Computed values

| Formula | Symmetry | Case | measured | Theory | Volume [Å³ per atom] |
|---|---|---|---|---|---|
| CeLi2In | P4/mmm, tetragonal | ordered P4/mmm structure with 33% unlike-atom pairs | - | PBEsol | 20.3 |
| NdGaO3 | Pnma | +1% biaxial strain in the (001) plane | unstrained NdGaO3 (Pnma): volume = 11.44 Å³/atom (diffraction) | MACE-MPA-0 (machine-learned potential) | 12.1 |
| LuFeSi | I4/mmm, tetragonal | - | - | PBEsol | 16.2 |
| Ti4Si2CN | P-3m1, trigonal | - | - | HSE06 | 12.4 |
| MnPt15 | Pm-3m, cubic | - | - | PBEsol | 15.1 |
| Cs3PSeS2 | Cm, monoclinic | ordered Cm structure with 67% unlike-atom pairs | - | PET-MAD-S 1.6 (machine-learned potential) | 35.8 |
| LiFeHfTiO6 | R3, rhombohedral | - | - | PET-OMat-S (machine-learned potential) | 11.0 |
| La9Co2NiBi3 | P-3m1, trigonal | uniaxially strained by +2.4% along [1-100] | - | PET-MAD-S 1.6 (machine-learned potential) | 30.5 |